DFT results

Q: What does revPBE give for ZnPb3 (Fm-3m, no. 225)?
A: The density of states N(E) averaged over approximately EF ± 0.2 eV is 0.505 states/eV per atom and the mean Fermi velocity ⟨vF⟩ is 9.670 10⁵ m/s.

Task: estimate the WC result for HfTaC2 (P4/mmm, no. 123).
Answer: density of states N(E) averaged over approximately EF ± 0.2 eV 0.268 states/eV per atom and mean Fermi velocity ⟨vF⟩ 7.965 10⁵ m/s

Q: What does HSEsol give for W2Mo2SeS7 (Cm, no. 8) ((100) in-plane biaxial strain of +3%)?
A: The calculated direct gap Eg,dir is 1.472 eV.

Task: estimate the GFN1-xTB (tight binding) result for GeSi5 (Imm2) (remark: without LO-TO splitting).
Answer: top zone-centre optical mode 441 cm-1

Q: What does r2SCAN give for MnZrO3 (R3c, no. 161)?
A: The largest on-site spin moment is 4.469 Bohr magnetons.

Q: What does rVV10 give for VReTe4 (P-6m2) (at 0.5 GPa)?
A: The unit-cell edge length a is 3.671 Å, the lattice constant c is 13.54 Å, the density ρ is 7.858 g/cm3, the mean nearest-neighbor separation is 2.734 Å and the average distance from the V site to its 6 nearest neighbors is 2.738 Å.

Q: What does BLYP give for RhCuAl2 (P4mm, no. 99)?
A: The density of states N(E) averaged over approximately EF ± 0.2 eV is 0.453 states/eV per atom and the mean Fermi velocity ⟨vF⟩ is 4.963 10⁵ m/s.

Q: What does GFN1-xTB (tight binding) give for GeSi2 (I-4m2, no. 119) (-2% axial strain in the [001] direction)?
A: The min. optical phonon freq. at Γ (imag. as negative) is 80.91 cm-1.

Measurements on BaSrTi2O6 (alloy, Pm-3m) find a smallest direct gap of 3.96 eV (film, optical transmittance).
Task: estimate the GW (G₀W₀@PBE) result for BST50 (BaSrTi2O6) (P4mm, no. 99).
Answer: calculated direct gap Eg,dir 3.743 eV

Q: What does PBEsol give for InAlPSb (P3m1, no. 156) (with the lattice vectors of InGaPSb)?
A: The mean nearest-neighbor separation is 2.555 Å and the average distance from the Al site to its 4 nearest neighbors is 2.543 Å.

Q: What does PBEsol give for lithium zinc phosphide (LiZnP) (F-43m, no. 216) (+0.5% axial strain in the [001] direction)?
A: The E_strained − E_unstrained is 0.040 meV per atom.

Task: estimate the MACE-MPA-0 (machine-learned potential) result for Ni3Cu5 (Cm, no. 8) ((001) in-plane biaxial strain of +2.25%).
Answer: E_strained − E_unstrained 6.502 meV per atom and average in-plane stress (σxx + σyy)/2 (tensile > 0) 3.888 GPa

Task: estimate the SevenNet-l3i5 (machine-learned potential) result for HfWO5 (Pmm2) (at 8 GPa) (remark: doubtful).
Answer: atomic volume 13.9 Å³ per atom

Task: estimate the LDA result for MoGeSi (I4mm) (-0.75% biaxial strain in the (001) plane).
Answer: density of states N(E) averaged over approximately EF ± 0.2 eV 0.142 states/eV per atom

Task: estimate the PET-OMAD-S+D3(BJ) (machine-learned potential) result for Rb2LuAgI6 (Fm-3m, no. 225).
Answer: K0 24 GPa

Task: estimate the PET-OMat-S (machine-learned potential) result for Zn2SnS3 (P-3m1, no. 164).
Answer: elastic constant C44 29.40 GPa, Voigt-Reuss-Hill Poisson ratio ν_VRH 0.319, polycrystalline longitudinal elastic wave velocity vl 4.612 km/s, transverse acoustic velocity vT in polycrystalline form 2.378 km/s and Debye temperature from elastic constants 296.1 K